When Cd$_{4}$SnSe$_{5}$ in I4/mmm (at the lattice parameters of Cd$_{4}$SnS$_{5}$) is calculated with HISS, the mean density of states in a window of roughly ±0.2 eV centred on E$_{F}$ is 0.082 states/eV per atom.
When MoCo in P4/mmm ((001) in-plane biaxial strain of +2%) is calculated with r²SCAN, the strain along the (001) plane normal is -1.665 %.
We ran MACE-MPA-0 (machine-learned potential) on AlSbO$_{4}$ in P2$_{1}$/c and found that its V/N is 10.6 Å³ per atom.
When ordered Cs$_{1.5}$Li$_{1.5}$Sb in R$\bar{3}$m is calculated with HSE, the mass per unit volume is 3.446 g/cm^3, the mean distance to the closest neighbouring atom is 3.171 Å, the a is 6.786 Å, the length of lattice vector c is 24.03 Å and the Sb-site bond length averaged over the 3 nearest neighbours is 2.682 Å.
When MgZnNa$_{2}$F$_{6}$ in Fm$\bar{3}$m is calculated with r²SCAN, the V/N is 12.2 Å³ per atom.
When Ga$_{3}$Al$_{2}$PAs$_{4}$ in R3m is calculated with PET-MAD-S 1.6 (machine-learned potential) (remark: without LO-TO splitting), the highest phonon wavenumber at q = 0 (without LO–TO splitting) is 383 cm-1.
When Ba2LuFeO6 in Fm-3m is calculated with GGA-PBEsol (remark: not the ground state; doubtful), the harmonic mean of the directional hole effective masses is 2.147 m_0.
We ran PET-OMat-S+D3(BJ) (machine-learned potential) on In2S2BrI in Pmm2 and found that its modulus of rigidity (Hill average) is 16.45 GPa, its isotropic Young's modulus in the Voigt–Reuss–Hill (VRH) scheme is 40.61 GPa and its ν$_{H}$ is 0.234.
We ran HSE12s on SrNi2As2 in I4/mmm (-1.5% biaxial strain in the (100) plane) and found that its lowest Γ-point phonon frequency excluding acoustic modes (imaginary reported as negative) is 46.95 cm-1.
When SrNi$_{2}$Cu$_{3}$ in P6/mmm (at the lattice parameters of SrNi$_{2}$Zn$_{3}$) is calculated with GGA-PBEsol, the magnetic moment is 0.00 μ_B/atom.
We ran r2SCAN+rVV10 on ScZn$_{2}$SbS$_{3}$O$_{3}$ in P1 and found that its heat of formation is -1.50 eV per atom.
When K3H2F in P-3m1 is calculated with r2SCAN+D3(BJ)+SOC, the CBM effective mass is 0.57 m_0.
We ran HSE on ordered PtSi$_{0.5}$Ge$_{0.5}$ in Pmc2$_{1}$ and found that its theoretical energy gap is 0.00 eV.
When KTaO$_{2}$ in P6$_{3}$/mmc is calculated with GGA-PBEsol, the V/N is 12.4 Å³ per atom.
We ran GGA-PBEsol on Pt2Mo-type VNi$_{2}$ (uniaxial [001] strain of +3%, laterally clamped) and found that its mean density of states in a window of roughly ±0.2 eV centred on E$_{F}$ is 0.855 states/eV per atom, its Fermi-surface average of v$_{F}$ is 3.458 10⁵ m/s, its strain energy per atom is 11.91 meV per atom and its uniaxial stress (tension positive) is 11.08 GPa.
When BaHfP2O8 in P-3m1 is calculated with v2-sregTM, the CBM effective mass is 0.72 m_0.
We ran CAM-B3LYP on Sr$_{2}$AgAuO$_{4}$ in C2/m and found that its lowest Γ-point phonon frequency excluding acoustic modes (imaginary reported as negative) is 75.67 cm-1.
When CaMgSe$_{2}$ in Cmcm is calculated with DD-RSH-CAM, the theoretical smallest direct gap is 3.523 eV.
We ran HSE on LiBrF$_{4}$ in I$\bar{4}$ and found that its theoretical smallest direct gap is 5.345 eV.
We ran PET-OMat-S (machine-learned potential) on Na$_{3}$VO$_{4}$ in P$\bar{4}$3m (remark: without LO-TO splitting) and found that its highest phonon wavenumber at q = 0 (without LO–TO splitting) is 786 cm-1.
When V$_{2}$MoO$_{8}$ in Cmm2 (ε_[010] = -2.25%, uniaxial) is calculated with MACE-MPA-0 (machine-learned potential), the V/N is 14.2 Å³ per atom. Measurements on unstrained V2MoO8 (Cmm2) find a volume of 13.18 Å³/atom (diffraction).
When LuTaN$_{2}$O in Pmc2$_{1}$ is calculated with r²SCAN, the V/N is 12.4 Å³ per atom.
We ran DFT-LDA on La2PdPt in Amm2 and found that its mean density of states in a window of roughly ±0.2 eV centred on E$_{F}$ is 0.725 states/eV per atom and its Fermi-surface average of v$_{F}$ is 5.098 10⁵ m/s.
We ran HSE on CsRbSF$_{6}$ in P3m1 and found that its CBM effective mass is 0.90 m_0.